Within DFT-HSE06, cubic MnPd2Pb [Fm-3m] (+1.2% equibiaxial strain in (001)) is found to have a theoretical band gap of 0.00 eV.

Within DFT-HSE06, orthorhombic MgZnSeTe [I2_12_12_1] (pressure: 8 GPa) is found to have a theoretical band gap of 2.58 eV.

trigonal Ga2AlP3 [P3m1] was studied in DFT-r2SCAN, where its theoretical band gap equals 1.88 eV.

hexagonal CoPd5 [P-62m] ((10-10) in-plane biaxial strain of +2.25%, no out-of-plane cell relaxation) was studied in DFT (LDA), where its theoretical band gap equals 0.00 eV.

cubic Ni2AuAg [Fm-3m] (in the unit cell of Ni2AuSn) was studied in AM05, where its theoretical band gap equals 0.00 eV.

Within DFT-PBEsol, tetragonal HfZrMoRh [P4mm] (pressure: 6 GPa) is found to have a theoretical band gap of 0.00 eV.

orthorhombic Nb11Os [Immm] (pressure: 12 GPa) was studied in DFT-HSE06, where its theoretical band gap equals 0.00 eV.

rhombohedral ordered Si2.5Ge0.5P4 [R-3m] was studied in WC, where its theoretical band gap equals 0.00 eV.

Within DFT-HSE06, InTe [Fm-3m] (+2.4% biaxial strain in the (111) plane, other dimensions held) is found to have a theoretical band gap of 0.00 eV. Experimentally, unstrained InTe (I4/mcm) has a band gap of 0.22 eV (polycrystal, optical absorption).

monoclinic CdZn2SSe2 [Cm] (uniaxially strained by +2% along [100]) was studied in r2SCAN+D3(BJ)-ATM, where its theoretical band gap equals 1.49 eV.

Within DD-PBE0, BeZnTe2 [R3m] (+4.5% biaxial strain in the (0001) plane, other dimensions held) is found to have a theoretical band gap of 2.30 eV.

BiSb3Te6 [R3m] was studied in SCAN0, where its theoretical band gap equals 0.97 eV. Measurements on BiSb3Te6 (alloy, R-3m) find a band gap of 0.17 eV (FTIR absorption edge).